Calculated properties

The (11-20) face of BaSr2Cu in R-3m (8.7 Å thick) was studied in MS1, where its calculated energy gap equals 0.00 eV.

The (1 1 0) face of FePd8 in I4/mmm (11.6 Å thick) was studied in DFT-r2SCAN, where its mean nearest-neighbour distance equals 2.685 Å, its z_max − z_min of the slab's atomic positions equals 9.601 Å and its closest atom–atom distance equals 2.660 Å.

The (0 1 0) face of Ba2InPbP in P2_1/m (4.7 Å thick) was studied in PET-MAD-S 1.6 (machine-learned potential), where its surface energy σ equals 0.51 J/m2.

The (100) surface of Au3Ag in I4/mmm (4.1 Å film) was studied in DFT-r2SCAN, where its N(E) within ~0.2 eV of E_F equals 0.291 states/eV per atom.

The (1 1 0) face of Sc3CoZn2 in P4/mmm (9.0 Å thick) was studied in HISS, where its calculated energy gap equals 0.00 eV.

Within r2SCAN+rVV10, the (1 1 0) face of Ta4Ir5Zn in P4/mmm (8.1 Å thick) is found to have a workfunction of 4.68 eV.

LaSnSe in I4/mmm was studied in optPBE-vdW, where its N(E) within ~0.4 eV of E_F equals 0.514 states/eV per atom.

The (1 0 0) face of TiW8 in I4/mmm (9.5 Å thick) was studied in DFT-PBEsol, where its workfunction equals 4.42 eV.

AgLiCdSiSe2S2 in P1 was studied in mBJ, where its conduction-band effective mass equals 0.29 m_e.

Si substituting for Al (next to 3 P and 1 Sb) in Al5PAsSb3 in R3m (1 in 20) was studied in DFT-PBEsol (remark: doubtful: the moment doesn't fit the electron count, so bands are partly filled on this k-mesh), where its net magnetic moment of the simulation cell (spin only) equals 0.556 μ_B and its maximum local spin moment equals 0.102 μ_B.

Within DFT-r2SCAN, a neutral iridium vacancy (V_Ir) in NbIrCo4 in F-43m (24 atoms per supercell) is found to have a N(E) within ~0.4 eV of E_F of 0.935 states/eV per atom, a spin polarisation of the electronic states near the Fermi level of -53.57 %, a net magnetic moment of the simulation cell (spin only) of 26.3 μ_B and a maximum local spin moment of 1.843 μ_B.

Within HISS, beryllium at the magnesium position (Be_Mg) in wurtzite-derived Mg2PN3 (1/16 substitution) is found to have a calculated largest gap near E_F of 6.107 eV and a calculated HOMO-LUMO gap of 6.107 eV. When undoped Mg2PN3 (Cmc21) is measured, the band gap is 5.3 eV (powder, N K-edge X-ray emission and absorption spectroscopy).

CsZnAs in P4/nmm was studied in DFT-PBEsol, where its volume equals 27.6 Å^3/atom.

The (110) surface of Ca5Pd4Ag in P4/mmm (9.9 Å film) was studied in HSE12s (remark: doubtful: it includes the strain energy of another functional's geometry), where its surface energy σ equals 0.67 J/m2.

Within DFT-PBEsol, the (010) surface of LaY2Ni4Zn2 in C2/m (8.2 Å film) is found to have a surface energy σ of 1.51 J/m2.

Within DFT-r2SCAN, Al substituting for Co (site 6 of 7) in Co7Pd2Ni5 in P3m1 (14.3% Al) is found to have a N(E) within ~0.4 eV of E_F of 1.020 states/eV per atom, a spin polarisation of the electronic states near the Fermi level of -69.06 %, a net magnetic moment of the simulation cell (spin only) of 14.29 μ_B and a maximum local spin moment of 1.894 μ_B.

The (100) surface of La2GeS5 in Pbam (3.9 Å film) was studied in DFT-HSE06, where its E_vac − E_VBM equals 6.48 eV.

Within DFT-PBEsol, K3Ag3SbAs in R3m is found to have an E_f of -0.32 eV/atom.

Niobium at the silver position (Nb_Ag) in delafossite AgInO2 (1/7 substitution) was studied in DFT-r2SCAN, where its lattice parameter a equals 3.298 Å, its c-axis lattice parameter equals 19.11 Å, its average bond length at the dopant site (2 nearest neighbors) equals 1.951 Å and its per-atom volume change ΔV/V_0 equals 1.641 %.

The (11-20) face of Hf4GaAsN2 in P-6m2 (4.9 Å thick) was studied in DFT-HSE06, where its workfunction equals 3.60 eV.

Y3PbGeSi2 in P-1 was studied in SOGGA (remark: doubtful: it includes the strain energy of another functional's geometry), where its E_f equals -0.72 eV/atom.

Within DFT-PBEsol, BaAu3Si in P4/nmm is found to have an E_f of -0.56 eV/atom.

The (11-20) face of CrB2 in R-3m (7.2 Å thick) was studied in DFT-r2SCAN (remark: doubtful: it includes the strain energy of another functional's geometry), where its surface energy σ equals 3.20 J/m2.

Within DFT-PBEsol, LaBiO4 in C2/c is found to have a volume of 14.7 Å^3/atom.

A two-dimensional crystal of Ga6Se5S in Cm (1 monolayer) was studied in r2SCAN+D3(BJ), where its cleaving energy equals 0.28 J/m2.

Within DFT-r2SCAN, Ge substituting for Al (site 3 of 4) in ScAlN2 in Pm (1 in 8) is found to have an energy of substitution of 4.07 eV.

Within SevenNet-0 (machine-learned potential), AlIn2GaP3Sb in Pm is found to have a v_L (polycrystal) of 4.387 km s⁻¹, a transverse wave speed c_T in a polycrystalline solid of 2.243 km s⁻¹ and an elastic Debye temperature θ_D of 253.6 K.

The (10-10) face of Mg3La3Au2In in P-62m (6.5 Å thick) was studied in r2SCAN+SOC, where its workfunction equals 2.69 eV.

Pb3Se2Te in P-3m1 was studied in DFT-HSE06, where its calculated energy gap equals 0.94 eV.

Antimony at the sulfur position (Sb_S) (next to 3 Nb) in a sheet of NiNb2S4Se2 (1/12 substitution) was studied in DFT-PBEsol (remark: doubtful), where its workfunction equals 5.07 eV.

Within DFT-HSE06, CuV2O6 in P-1 is found to have a calculated energy gap of 3.30 eV.

Within DFT-r2SCAN, the (11-20) face of GeSi8C in R3m (5.6 Å thick) (remark: doubtful: it includes the strain energy of another functional's geometry) is found to have a surface energy σ of 1.18 J/m2.